CsCNO (space group Pnma) by mBJ -> calculated electronic band gap 7.34 eV
tetragonal BaSrHf2O6 (space group #123), +2% uniaxial strain parallel to [010] by GW (G0W0@PBE) -> calculated electronic band gap 4.98 eV
CsKTe (space group F$\bar{4}$3m), constrained to the CsKSe lattice by HSE06@PBE -> calculated electronic band gap 2.95 eV
Ga$_{2}$PSb (space group P$\bar{4}$m2), +1% biaxial strain parallel to (001) by HSEsol -> calculated electronic band gap 0.82 eV
InGaN$_{2}$ (space group Cm), uniaxial strain ∥ [100]: +1.6%, transverse dimensions constant by PBE0@PBE -> calculated electronic band gap 1.80 eV; vs measured: In0.5Ga0.5N (alloy, wurtzite, P63mc): band gap = 1.75 eV (film, 295 K, optical absorption)
Ba$_{3}$ZrSn$_{2}$O$_{9}$ (space group P4/mmm), uniaxial strain ∥ [001]: +1% by rev-vdW-DF2 -> calculated electronic band gap 1.31 eV
rock-salt LaP (space group Fm-3m), +2.4% biaxial strain in the (001) plane, other dimensions held by PBE0 (remark: doubtful: the step to a band edge, which was taken from another method's bands, may not hold here) -> calculated electronic band gap 0.85 eV
Al$_{2}$PAs (space group Cm) by HSEsol -> calculated electronic band gap 2.05 eV